Ba3Sb2O6 (P-1): theory against experiment

### Volume
| source | value | notes |
|---|---|---|
| r2SCAN meta-GGA | 20.36 Å³/atom | calculated |
| HSE06 hybrid DFT | 20.55 Å³/atom | calculated |
| expt. | 20.26 Å³/atom | diffraction |